First-principles data

r2SCAN gives WFeBa2O6 (Fm-3m, No. 225) an a-axis lattice constant of 8.094 angstrom, a ρ of 7.647 g/cm3 and a mean distance to the closest neighbouring atom of 2.144 angstrom. Experimentally, WFeBa2O6 (Fm-3m) has a = 8.135 Å (diffraction).

r2SCAN gives Heusler InNi2Ti an a-axis lattice constant of 6.067 angstrom, a ρ of 8.332 g/cm3 and a mean distance to the closest neighbouring atom of 2.627 angstrom. As measured, it has a = 6.098 Å (X-ray diffraction).

r2SCAN gives BiY3O7 (Cmcm, No. 63) an a-axis lattice constant of 7.518 angstrom, a b of 10.64 angstrom, a c lattice constant of 7.605 angstrom, a ρ of 6.418 g/cm3, a mean distance to the closest neighbouring atom of 2.160 angstrom and an average distance from Y to its 7 nearest neighbors of 2.376 angstrom.

r2SCAN predicts that Sr2Au (I4/mcm) has an a-axis lattice constant of 7.655 angstrom, a c lattice constant of 7.356 angstrom, a ρ of 5.734 g/cm3 and a mean distance to the closest neighbouring atom of 3.339 angstrom.

HSE06 predicts that NiCuGe3O8 (Cm, No. 8) (-0.75% equibiaxial strain in (100)) has an a-axis lattice constant of 9.796 angstrom, a b of 5.615 angstrom, a c lattice constant of 4.879 angstrom, a ρ of 5.884 g/cm3, a mean distance to the closest neighbouring atom of 1.877 angstrom and a minimum first-shell coordination distance d_min of O of 1.815 angstrom.

r2SCAN predicts that Pd4Se (P-421c) (-3% biaxial strain in the (001) plane) has an a-axis lattice constant of 5.114 angstrom, a c lattice constant of 5.978 angstrom, a ρ of 10.72 g/cm3, a mean distance to the closest neighbouring atom of 2.432 angstrom, a minimum first-shell coordination distance d_min of Se of 2.432 angstrom and a longest Se bond length in the first coordination shell of 2.547 angstrom. When unstrained Pd4Se (P-421c) is measured, a = 5.23, c = 5.643 Å and the density is 10.74 g/cm³ (pycnometry).

r2SCAN+rVV10 predicts that 4H-tin(IV) selenide has an a-axis lattice constant of 3.825 angstrom, a c lattice constant of 12.46 angstrom, a ρ of 5.821 g/cm3 and a mean distance to the closest neighbouring atom of 2.713 angstrom. When SnSe2 (trigonal, P-3m1) is measured, the density is 6.01 g/cm³.

r2SCAN gives Pd3V (Pm-3m, No. 221) (uniaxial strain ε = +0.75% along [111]) (remark: not the ground state) an a-axis lattice constant of 3.882 angstrom, a ρ of 10.51 g/cm3, a mean distance to the closest neighbouring atom of 2.737 angstrom, a minimum first-shell coordination distance d_min of Pd of 2.737 angstrom, a longest Pd bond length in the first coordination shell of 2.754 angstrom and a strain averaged over the two transverse directions of -0.167 %.

PBEsol predicts that ordered Rb0.5K0.5ZnSb (P-3m1, No. 164) has an a-axis lattice constant of 4.512 angstrom, a c lattice constant of 10.77 angstrom, a ρ of 4.362 g/cm3 and a mean distance to the closest neighbouring atom of 2.983 angstrom.

r2SCAN predicts that zeta′-SnAu5 (at a pressure of 20 GPa) has an a-axis lattice constant of 4.941 angstrom, a c lattice constant of 14.01 angstrom, a ρ of 18.56 g/cm3, a mean distance to the closest neighbouring atom of 2.838 angstrom, a minimum first-shell coordination distance d_min of Au of 2.831 angstrom and a longest Au bond length in the first coordination shell of 2.873 angstrom. Experiment gives SnAu5 (ζ', R32) at ambient pressure a density of 16300 kg/m³. Experiment gives SnAu5 (R32) at ambient pressure a = 5.092, c = 14.333 Å (diffraction).

r2SCAN gives Ge6SiC (R3m, No. 160) (uniaxial strain ε = -1% along [0001]) an a-axis lattice constant of 3.828 angstrom, a c lattice constant of 37.03 angstrom, a ρ of 5.045 g/cm3, a mean distance to the closest neighbouring atom of 2.242 angstrom, a minimum first-shell coordination distance d_min of Si of 1.882 angstrom and a longest Si bond length in the first coordination shell of 1.882 angstrom.

r2SCAN gives V2B3 (Cmcm, No. 63) (uniaxial strain ε = +3% along [100]) an a-axis lattice constant of 3.113 angstrom, a b of 18.25 angstrom, a c lattice constant of 2.954 angstrom, a ρ of 5.317 g/cm3, a mean distance to the closest neighbouring atom of 1.942 angstrom and a minimum first-shell coordination distance d_min of V of 2.220 angstrom. As measured, V2B3 (Cmcm) has a = 3.06, b = 18.429, c = 2.984 Å (diffraction, on the paper's own axes).